First-principles data

DFT-HSE06 gives Al$_2$MnSi [No. 194] a ΔE$_f$ of 0.2 eV per atom.

DFT-r2SCAN predicts that Nb (+1% (001) biaxial strain) has a mean density of states in a window of roughly ±0.2 eV centred on E$_F$ of 1.491 states/eV per atom, an average electron speed at the Fermi level of 5.666 10⁵ m/s, a direction-averaged Drude plasma frequency of 9.180 eV, a bare in-plane plasma frequency ω$_p$,ab of 9.115 eV, an unscreened plasma frequency along c of 9.309 eV and a ρ$_{0λ}$ averaged over transport directions of 3.999 10⁻¹⁶ Ω m². As measured, unstrained Nb (Im-3m) has a plasma energy of 7.21 eV (from infrared Drude fit, optical), a plasma energy of 7.91 eV (from infrared Drude fit, optical) and a product of resistivity and mean free path of 3.7 10⁻¹⁶ Ω m² (the empirical constant of Goodman and Kuhn).

r²SCAN+SOC predicts that Au$_2$CuZn$_4$ [No. 166] has a mean density of states in a window of roughly ±0.2 eV centred on E$_F$ of 0.264 states/eV per atom.

PET-OMat-S (machine-learned potential) gives Al$_2$InP$_3$ [No. 182] an ω$_{max}$(Γ) of the simulation cell of 337.8 cm^-1 and a mixing enthalpy with respect to P63/mmc AlP and P63/mmc InP of 71.27 meV per atom.

DFT (LDA) gives SSnTe [No. 186] (remark: doubtful: it relaxed to a cell whose proportions differ from the given one's by over 8%) a lowest optical phonon frequency at Γ (imaginary shown as negative) of 33.34 cm^-1.

DFT (LDA) gives Al$_5$As$_2$P$_2$Sb [No. 160] (remark: without LO-TO splitting) a highest optical phonon frequency at Γ of 449 cm^-1.

DFT (LDA) predicts that AgAl$_2$Co$_4$Cu [No. 65] (+4.5% (001) biaxial strain) has a mean density of states in a window of roughly ±0.2 eV centred on E$_F$ of 1.525 states/eV per atom, a spin polarization P close to the Fermi level of -77.50 % and a highest spin moment of any atom of 1.167 μ_B.

revTPSS gives CSc$_3$Zn [No. 176] (remark: doubtful: it includes the strain energy of another functional's geometry) a ΔE$_f$ of -0.4 eV per atom.

DFT-HSE06 predicts that Zn2SnTe2Se2 [P2] has an average volume per atom of 29 Å³/atom.

DFT-HSE06 predicts that BeSe$_2$Sn [No. 186] has a calculated E$_g$ of 0.5 eV.

DFT-r2SCAN predicts that Ba$_2$Mg$_2$P$_4$Sr [No. 12] has an average volume per atom of 26 Å³/atom.

HISS gives MgNiPdSc [No. 216] a mean density of states in a window of roughly ±0.2 eV centred on E$_F$ of 0.451 states/eV per atom, an average electron speed at the Fermi level of 7.593 10⁵ m/s, a shear modulus (VRH average) of 32.11 GPa, a Young's modulus (Voigt–Reuss–Hill average) of 87.49 GPa, an elastic stiffness coefficient c$_{11}$ of 132.9 GPa and an elastic stiffness coefficient c$_{12}$ of 92.58 GPa.